Calculated properties

| Compound | Symmetry | experiment | Theory | Remark | Result |
|---|---|---|---|---|---|
| Au₂TiSi | Pmmn, #59 | - | PET-MAD, harmonic, on a structure that the potential relaxed and DFT didn't | - | frequency of the softest zone-centre optic mode with a machine-learning interatomic potential (negative when imaginary) 5 1/cm; highest Γ-point phonon frequency without LO-TO splitting (machine-learning potential) 480 1/cm; MLIP-predicted frequency of the softest cell-doubling mode (negative for an unstable mode) 3 1/cm; most negative phonon frequency (MLIP, 0 if no imaginary modes) 0 1/cm; MLIP maximum phonon frequency 490 1/cm; MLIP-predicted mean phonon wavenumber 183 1/cm |
| Na4Sr4Ti3GeRu4O24 | P-43m | - | DFT (r2SCAN) | - | energy gain of the lowest magnetic state found (collinear or noncollinear) over the trial's own order 52.6 meV per magnetic atom; energy gain of noncollinear order at fixed geometry 15.7 meV per magnetic atom; noncollinear (NCL) energy gain ΔE vs. the lowest collinear (CL) state 0.0 meV per magnetic atom; E(lowest coplanar or collinear) − E(noncoplanar) 0.0 meV per magnetic atom; stabilisation of the most favourable collinear or non-collinear magnetic structure with respect to FM 189 meV per magnetic atom; net magnetization after relaxing the spin orientations 0.00 T |
| FeO | Ama2, #40 | FeO (Fm-3m): ordered moment = 4.03 μB (for Fe, for the composition Fe₀.₉₉O, at 8 K, by neutron diffraction, on a powder) | r2SCAN+U | - | largest atom-resolved magnetic moment 3.31 μB; net magnetization 0.00 T; E(lowest non-FM order) − E(FM) -71.1 meV per magnetic atom |
| WMo₆Re₂C₉ | P-6m2, #187 | - | DFT (r2SCAN) | - | net magnetization 0.00 μB per atom |
| NaHf₂O₃(BO₃) | Pc, #7 | - | DFT (r2SCAN) | - | D_calc 7.51 g/cm^3; crystal binding energy relative to isolated atoms 6.84 eV atom⁻¹ |
| MnSi₂B₂O₈ | P-1, #2 | - | PBEsol+DMFT at 600 K | - | DMFT magnetic-ion character of the band-edge states (lesser of the two edge values, 0 if there is no gap or a broad band defines it) 71 % |
| Mo₅S₁₆(001) | P1, #1 | - | r2SCAN+rVV10 | - | specific surface energy 0.11 J m-2 |
| Ca₃La₂N₄ | Cmc2₁, #36 | - | DFT (r2SCAN) | - | mean atomic volume 17.8 Å³ per atom |
| Ti₆Mn₆Fe₃Ga₂Si | P-3m1, #164 | - | DFT (r2SCAN) | the magnetic order is undecided | net magnetization 0.33 μB per atom |
| YbBeF₄ | Pnna, #52 | - | hybrid DFT (HSE06) | - | E_f -3.67 eV atom⁻¹ |
| BiGaO₃ | Pnma, #62 | - | DD-r2SCANH with spin-orbit coupling | - | DD-r2SCANH minimum direct gap minus fundamental gap 0.29 eV |
| CsTaSe₃ | P6₃/mmc, #194 | - | HSEsol | - | net magnetization 0.00 μB per atom |